Simulation summary

V2Se3 (#167) was studied in PBEsol+DMFT, where its largest lasting moment of a d shell in the paramagnet equals 1.290 μB, its largest instantaneous moment of a d shell equals 2.172 μB and its mass enhancement of the quasiparticles equals 2.797.
NiCo2Sn2 (Pmma) (on the lattice of NiCo2Ge2) was studied in DFT-LDA, where its net magnetic moment equals 0.00 μB/atom.
Zr2C3 (#63) was studied in PET-MAD-S 1.6 (machine-learned potential), where its volume equals 11.8 Å³/atom.
Within bond-order (force field), SC16 gallium(III) arsenide (uniaxial [110] strain of -1%) is found to have a volume of 20.6 Å³/atom. In the lab, unstrained GaAs (F-43m) shows a volume of 22.59 Å³/atom (diffraction).